## tetragonal Ta2Te [#129]
r2SCAN+rVV10 results
surface energy of the most stable facet and termination: 0.26 J/m2
electron work function for the energetically most favorable surface orientation and termination: 3.79 eV

## triclinic Ba4N4V [#2]
hybrid DFT (HSE06) results
theoretical Eg^dir: 0.52 eV

## rhombohedral Dy2SbSe [#166]
r2SCAN+rVV10 results
average volume per atom: 26.2 Å^3/atom

## monoclinic AuCsGeSe3 [#12]
HSEsol results
magnetic moment: 0.00 μ_B/atom

## MnP-type IrSi [Pnma]
DFT-PBEsol results
ΔEf: -0.73 eV/atom
experiment: formation enthalpy -129 kJ/mol

## monoclinic Ni(NO3)2·2H2O [#14], (100)-oriented surface
r2SCAN+U+rVV10 results
surface energy: 0.27 J/m2

## tetragonal CoFe8O16Zn3 [#115]
hybrid DFT (HSE06) results
theoretical bandgap: 2.63 eV

## Ca2AlO3Cl [P4/nmm]
PBE0 results
theoretical Eg^dir: 7.36 eV
theoretical density: 3.17 g/cc
E_compound − E_competing phases: 23 meV/atom

## PuCo2Si2 [I4/mmm], (001) surface
RPBE results
DFT-RPBE adsorption energy E_ads of O: -1.69 eV
DFT-RPBE adsorption energy E_ads of N: -1.37 eV
RPBE adsorption energy difference E_ads(N) − E_ads(O): 0.32 eV

## cubic PbPtSe [#198], (100)-oriented surface
DFT (r2SCAN) results
vacuum work function: 4.45 eV

## monoclinic Cu2In2S3Te [#5]
HSE06 with spin-orbit coupling results
theoretical bandgap: 0.99 eV

## tetragonal GeO8Zr3 [#121]
DD-RSH-CAM results
bandgap calculated with the DD-RSH-CAM functional: 6.74 eV

## cubic BaO3W [#221]
r2SCAN+rVV10 results
theoretical density: 9.29 g/cc
cohesive energy (E_coh): 6.49 eV/atom
electronic DOS g(EF): 0.264 per eV per atom

## cubic Cr [#229]
DFT (r2SCAN) results
largest local moment: 2.52 μB
μ0M: 0.00 T
unsigned degree of spin polarisation at EF: 0.00 %
energy change from FM to the most stable non-FM ordering: -257 meV per magnetic atom
experiment: ordered moment 0.6 μB (bcc, for Cr, antiferromagnetic)

## tetragonal Al2GeTe [#122]
r2SCAN+rVV10 results
bulk modulus: 57 GPa

## trigonal LiScSeTe [#156]
r2SCAN+rVV10 results
average volume per atom: 25.2 Å^3/atom

## triclinic CaHg3Mg8S12 [#1]
r2SCANh results
theoretical bandgap: 2.97 eV

## Ba2Zn4Sn3Si [P4mm], (103) surface
DFT (r2SCAN) results
remark: on the second side of (103), C next to Ba and Sn, H to Si
energy of dissociatively adsorbed CH4 with adjacent fragments, using the r²SCAN functional: 0.51 eV

## tetragonal Ba3Lu2O6 [#139]
DD-RSH-CAM with spin-orbit coupling results
theoretical bandgap: 5.16 eV

## cubic Cu2TiZr3 [#227], (111)-oriented surface
DFT (r2SCAN) results
surface energy: 1.83 J/m2

## tetragonal Cu4GdSi4Zr [#123]
DFT (r2SCAN) results
average volume per atom: 15.0 Å^3/atom

## tetragonal BiLa2Pt2 [#127]
DFT (r2SCAN) results
ΔEf: -1.19 eV/atom

## monoclinic AsFeTe [#14]
DFT (r2SCAN) results
theoretical density: 7.98 g/cc
E_compound − E_competing phases: -4 meV/atom
cohesive energy (E_coh): 3.38 eV/atom
experiment: density 7.98 g/cm³ (arsenopyrite type, 298 K, X-ray density)

## cubic GaNb4Se8 [#216]
DFT (r2SCAN) results
theoretical density: 6.17 g/cc
E_compound − E_competing phases: 10 meV/atom
cohesive energy (E_coh): 4.72 eV/atom
electronic DOS g(EF): 0.57 per eV per atom

## Sc3N2 [C2/m], (001) surface
DFT (r2SCAN) results
surface energy: 1.74 J/m2

## tetragonal Ge4LiRh [#140]
r2SCAN+rVV10 results
bulk modulus: 95 GPa

## orthorhombic O6Ta2Zn [#44]
hybrid DFT (HSE06) results
minimum direct CB1–CB2 splitting near the CBM (HSE06, up to 5 eV): 0.27 eV

## tetragonal Ba2O9V5 [#123]
DFT (r2SCAN) results
average volume per atom: 11.4 Å^3/atom

## CaIn [Pm-3m], (110) surface
DFT (r2SCAN) results
remark: on (110), nearest to Ca
energy barrier for dissociating gaseous H2 on the surface (r²SCAN): 0.03 eV
r²SCAN transition state energy for dissociative chemisorption of H2: 0.03 eV

## tetragonal AgCsSn3 [#107]
r2SCAN+rVV10 results
elongation of the crystal's equilibrium form: 1
flatness of the Wulff polyhedron: 1.08
area fraction of the dominant facet family in the Wulff shape: 39 %
mean specific surface energy of the Wulff polyhedron: 0.52 J/m2
formation energy ΔEf for a 5 nm crystallite: -0.053 eV/atom
particle sphericity from the Wulff construction: 0.96

## monoclinic Hg2Te3Zn [#9], C interstitial defect (C_i)
r2SCAN+rVV10 results
remark: with the framework broken
binding energy (BE) of one additional C atom: -4.76 eV

## rhombohedral CSSc2 [#166]
r2SCAN+rVV10 results
theoretical density: 3.67 g/cc
E_compound − E_competing phases: -64 meV/atom
cohesive energy (E_coh): 6.38 eV/atom